Calculated properties

r2SCAN gives tetragonal BaCo2S4 (barium cobalt sulfide) [I4/m] a magnetic moment of 0.29 μB per atom. r²SCAN+rVV10 predicts that orthorhombic KCrO2F3 [Pmm2] has an atomic volume of 15.5 Å3/atom. PBE predicts that triclinic BaZn(SeO3)2 [P-1] has an atomic volume of 22.5 Å3/atom. r2SCAN gives orthorhombic KWSbO6 [Cmc2_1] a ΔHf of -2.00 eV atom⁻¹. r2SCAN predicts that orthorhombic TlAlF4 (thallium tetrafluoroaluminate) [Cmc2_1] has an atomic volume of 15.1 Å3/atom. When TlAlF4 (P4/mmm) is measured, the volume is 13.87 Å³/atom (diffraction). r²SCAN, of the electrons alone, at long wavelengths gives tetragonal Li2MgSiO4 (lithium magnesium orthosilicate) [I-42m] a refr. index of 1.620 and a birefringence of 0.010. PBE predicts that monoclinic Mn3Sb4 (manganese antimonide) [C2/m] has a density ρ of 7.21 g/cm^3, a decomposition energy ΔEd (compound minus competing phases) of 35 meV atom⁻¹, an E_coh of 3.18 eV atom⁻¹ and a Fermi-level density of states of 0.54 per eV per atom. r²SCAN+U predicts that tavorite lithium iron fluorosulfate [P-1] has a maximum on-site magnetic moment of 3.45 Bohr magnetons, a magnetization of 0.00 T and a lowest energy among non-FM spin configurations, referenced to FM of -12 meV per magnetic atom. r2SCAN gives cubic Cs2AgGdCl6 (cesium silver gadolinium chloride) [Fm-3m] a G-modulus of 10 GPa and a Young's modulus E of 27 GPa. r2SCAN gives orthorhombic LiCON [Pca2_1] a density ρ of 2.97 g/cm^3, a decomposition energy ΔEd (compound minus competing phases) of 208 meV atom⁻¹ and an E_coh of 5.17 eV atom⁻¹. r2SCAN gives ScAlSi [Cmcm] (no spin) a G-modulus of 66 GPa and a Young's modulus E of 159 GPa. r2SCAN gives CeRu2B2 [I4/mmm] a ΔHf of -0.51 eV atom⁻¹.